First-principles data

AsTaO4 (Cmmm)
functional: GGA-PBE
theoretical density: 7.145 g/cm³
average nearest-neighbor distance ⟨d_NN⟩: 2.015 Å
unit-cell parameter a: 6.788 Å
b-axis length: 6.998 Å
unit cell dimension c: 3.130 Å
average distance from the As site to its 6 nearest neighbors: 2.145 Å

MgSiN2 (R-3m)
functional: GGA-PBE
theoretical density: 3.884 g/cm³
average nearest-neighbor distance ⟨d_NN⟩: 1.998 Å
unit-cell parameter a: 2.849 Å
unit cell dimension c: 14.67 Å
shortest Mg–X distance (X any atom): 2.171 Å
experimental value: a = 2.838, c = 14.558 Å (powder); MgSiN2 (Pna21): density = 3140 kg/m³ (ceramic, 300 K)

cubic NbN
functional: LDA
theoretical density: 8.585 g/cm³
average nearest-neighbor distance ⟨d_NN⟩: 2.179 Å
unit-cell parameter a: 4.357 Å
average distance from the Nb site to its 6 nearest neighbors: 2.179 Å
experimental value: density = 8.4 g/cm³ (fcc, 298 K), a = 4.41 Å (NaCl type (B1))

Sc5Ga2N7 (C2/m)
functional: GGA-PBEsol
theoretical density: 5.113 g/cm³
average nearest-neighbor distance ⟨d_NN⟩: 2.181 Å
unit-cell parameter a: 13.69 Å
b-axis length: 3.125 Å
unit cell dimension c: 7.585 Å
angle between the a and c axes of the conventional cell: 112.3 °

ordered In0.625Al0.375N (C2/m)
functional: r²SCAN
theoretical density: 7.214 g/cm³
average nearest-neighbor distance ⟨d_NN⟩: 2.163 Å
unit-cell parameter a: 10.95 Å
b-axis length: 6.292 Å
unit cell dimension c: 5.431 Å
angle between the a and c axes of the conventional cell: 109.3 °

WCrAl10 (P312)
functional: GGA-PBE
theoretical density: 4.629 g/cm³
average nearest-neighbor distance ⟨d_NN⟩: 2.717 Å
unit-cell parameter a: 4.873 Å
unit cell dimension c: 8.821 Å
average distance from the Cr site to its 12 nearest neighbors: 2.755 Å

Au3Ag3Sn2 (Pm)
functional: GGA-PBE
theoretical density: 12.24 g/cm³
average nearest-neighbor distance ⟨d_NN⟩: 2.931 Å
unit-cell parameter a: 5.927 Å
b-axis length: 5.019 Å
unit cell dimension c: 6.012 Å
angle between the a and c axes of the conventional cell: 119.0 °

ordered AlP0.75As0.25 (Pm)
functional: r²SCAN
theoretical density: 2.719 g/cm³
average nearest-neighbor distance ⟨d_NN⟩: 2.378 Å
unit-cell parameter a: 6.403 Å
b-axis length: 3.898 Å
unit cell dimension c: 6.748 Å
angle between the a and c axes of the conventional cell: 90.00 °

wurtzite GaP (P63mc)
functional: GGA-PBEsol
theoretical density: 4.160 g/cm³
average nearest-neighbor distance ⟨d_NN⟩: 2.352 Å
unit-cell parameter a: 3.833 Å
unit cell dimension c: 6.318 Å
average distance from the P site to its 4 nearest neighbors: 2.355 Å
experimental value: GaP (P63mc): a = 3.839, c = 6.34 Å (nanostructure, powder X-ray diffraction); GaP (zincblende, F-43m): density = 4.13 g/cm³ (300 K)

cubic CsPbF3 (Pm-3m), under uniaxial strain of +1% in the [001] direction
functional: GGA-PBEsol
theoretical density: 5.911 g/cm³
average nearest-neighbor distance ⟨d_NN⟩: 2.602 Å
shortest Pb nearest-neighbour distance: 2.398 Å
longest Pb–neighbour distance in the first coordination sphere: 2.426 Å
average strain perpendicular to the loading direction: -0.175 %
experimental value: unstrained CsPbF3 (Pm-3m): density = 6 g/cm³

ordered Mg0.5Zn0.5Se (R3m)
functional: GGA-PBEsol
theoretical density: 4.238 g/cm³
average nearest-neighbor distance ⟨d_NN⟩: 2.474 Å
unit-cell parameter a: 4.085 Å
unit cell dimension c: 20.14 Å
average distance from the Se site to its 4 nearest neighbors: 2.508 Å

Sn3ZnO4 (C2/m)
functional: rev-vdW-DF2
theoretical density: 5.553 g/cm³
average nearest-neighbor distance ⟨d_NN⟩: 2.113 Å
unit-cell parameter a: 22.42 Å
b-axis length: 4.036 Å
unit cell dimension c: 6.419 Å
angle between the a and c axes of the conventional cell: 90.77 °

Sr2SbNbO6 (Pmm2)
functional: GGA-PBE
theoretical density: 4.780 g/cm³
average nearest-neighbor distance ⟨d_NN⟩: 2.074 Å
unit-cell parameter a: 4.038 Å
b-axis length: 8.026 Å
unit cell dimension c: 5.208 Å
average distance from the Sb site to its 5 nearest neighbors: 2.235 Å

Mn3PtCu2Sb3 (P3m1)
functional: GGA-PBEsol
theoretical density: 8.533 g/cm³
average nearest-neighbor distance ⟨d_NN⟩: 2.596 Å
unit-cell parameter a: 4.278 Å
unit cell dimension c: 10.46 Å
average distance from the Cu site to its 8 nearest neighbors: 2.603 Å

La2LuInO6 (R3)
functional: r²SCAN
theoretical density: 7.183 g/cm³
average nearest-neighbor distance ⟨d_NN⟩: 2.225 Å
unit-cell parameter a: 5.864 Å
unit cell dimension c: 15.46 Å
average distance from the In site to its 6 nearest neighbors: 2.224 Å

W3HfSe5Te3 (Pm)
functional: PBE+D3(BJ)
theoretical density: 9.365 g/cm³
average nearest-neighbor distance ⟨d_NN⟩: 2.603 Å
unit-cell parameter a: 5.989 Å
b-axis length: 3.434 Å
unit cell dimension c: 13.00 Å
angle between the a and c axes of the conventional cell: 90.37 °

GeBi2SeTe3 (Imm2)
functional: LDA
theoretical density: 7.367 g/cm³
average nearest-neighbor distance ⟨d_NN⟩: 2.810 Å
unit-cell parameter a: 5.947 Å
b-axis length: 6.056 Å
unit cell dimension c: 11.92 Å
average distance from the Bi site to its 6 nearest neighbors: 3.039 Å

Co5Mo3 (R32)
functional: GGA-PBEsol
theoretical density: 10.04 g/cm³
average nearest-neighbor distance ⟨d_NN⟩: 2.342 Å
unit-cell parameter a: 6.364 Å
unit cell dimension c: 8.242 Å
average distance from the Co site to its first coordination shell: 2.620 Å

Cu2Ga2SSe3 (P3m1)
functional: PBE+D3(BJ)
theoretical density: 5.349 g/cm³
average nearest-neighbor distance ⟨d_NN⟩: 2.394 Å
unit-cell parameter a: 3.948 Å
unit cell dimension c: 12.31 Å
average distance from the Cu site to its 4 nearest neighbors: 2.313 Å

ordered GaP0.8As0.2 (Imm2)
functional: GGA-PBE
theoretical density: 4.248 g/cm³
average nearest-neighbor distance ⟨d_NN⟩: 2.392 Å
unit-cell parameter a: 3.929 Å
b-axis length: 19.63 Å
unit cell dimension c: 5.548 Å
average distance from the Ga site to its 4 nearest neighbors: 2.405 Å

Ni5Li4Ga (P4/m)
functional: GGA-PBE
theoretical density: 5.699 g/cm³
average nearest-neighbor distance ⟨d_NN⟩: 2.447 Å
unit-cell parameter a: 6.200 Å
unit cell dimension c: 2.963 Å
average distance from the Li site to its 14 nearest neighbors: 2.619 Å

AgAlCr4S8 (F-43m)
functional: GGA-PBE
theoretical density: 3.848 g/cm³
average nearest-neighbor distance ⟨d_NN⟩: 2.348 Å
unit-cell parameter a: 10.11 Å
average distance from the Ag site to its 4 nearest neighbors: 2.447 Å

As2O3 (Pccn)
functional: GGA-PBEsol
theoretical density: 4.213 g/cm³
average nearest-neighbor distance ⟨d_NN⟩: 1.851 Å
unit-cell parameter a: 4.885 Å
unit cell dimension c: 5.162 Å
average distance from the As site to its 3 nearest neighbors: 1.853 Å
experimental value: As2O3 (phase not stated): density = 3870 kg/m³

Ni, under uniaxial strain of +0.8% in the [001] direction
functional: GGA-PBEsol
theoretical density: 9.376 g/cm³
average nearest-neighbor distance ⟨d_NN⟩: 2.441 Å
shortest Ni nearest-neighbour distance: 2.441 Å
longest Ni–neighbour distance in the first coordination sphere: 2.454 Å
average strain perpendicular to the loading direction: -0.290 %
experimental value: unstrained Ni (Fm-3m): density = 8.85 g/cm³ (99.0% Ni, annealed)